Simulation summary

Calculations on URhAl [P-62m] with r2SCAN yield a formation energy from the elements of -0.69 eV atom⁻¹.

Calculations on Ti5Cu7B8 [Pmmm] with PBE yield a formation energy from the elements of -0.63 eV atom⁻¹.

Calculations on Cs2KBiBr6 [P-3m1] with r²SCAN+rVV10 yield an average volume per atom of 41.2 Å³ per atom.

In the lab, HfVF6 (Fm-3m) shows a volume of 16.25 Å³/atom (diffraction). Calculations on HfVF6 [Fm-3m] with PBE yield an average volume per atom of 17.2 Å³ per atom.